PET-OMat-S (machine-learned potential) run on monoclinic Cu2HgSnSTe2Se (space group Cm, #8) finished: volume = 27.3 Å³ per atom
optB88-vdW run on monoclinic ZrS2 (space group C2/m, #12) finished: volume = 22.7 Å³ per atom
rVV10 run on tetragonal Cu2CrS4 (space group P-42m, #111), -1% (001) biaxial strain finished: volume = 20.2 Å³ per atom
r2SCAN meta-GGA run on rhombohedral Al5P3BiSb (space group R3m, #160) finished: volume = 24.3 Å³ per atom
vdW-DF3-opt1 run on cubic Pd7Al (space group Fm-3m, #225) finished: volume = 14.6 Å³ per atom
PET-OMAD-S (machine-learned potential) run on ZnS (space group P3m1) finished: volume = 19.2 Å³ per atom [measured: ZnS (10-layer polytype, P63mc): volume 19.76 Å³/atom (diffraction)]
r2SCAN meta-GGA run on cubic Ta3In (space group Pm-3n, #223) finished: volume = 18.7 Å³ per atom
WC run on tetragonal BaHfN2 (space group P4/nmm, #129) finished: volume = 17.7 Å³ per atom